Computed values

r²SCAN+D3(BJ) predicts that Sn3S3Se2Te (P3m1) (-0.8% biaxial strain in the (0001) plane) has a strain normal to the (0001) plane of 0.653 %. rVV10 predicts that C4H5BrN2O (P-1) (at 3 GPa) has a volume of 9.4 Å³/atom. Experiment gives C4H5BrN2O (P-1) at ambient pressure a volume of 11.53 Å³/atom (293 K, diffraction). HISS gives tetragonal Ti8NiCu3 (P4/mmm) a density of states within about 0.4 eV of the Fermi level of 0.414 states/eV per atom. PBEsol0 gives tetragonal ZnIn2GeAs4 (I-42m) a calculated smallest direct gap of 1.316 eV.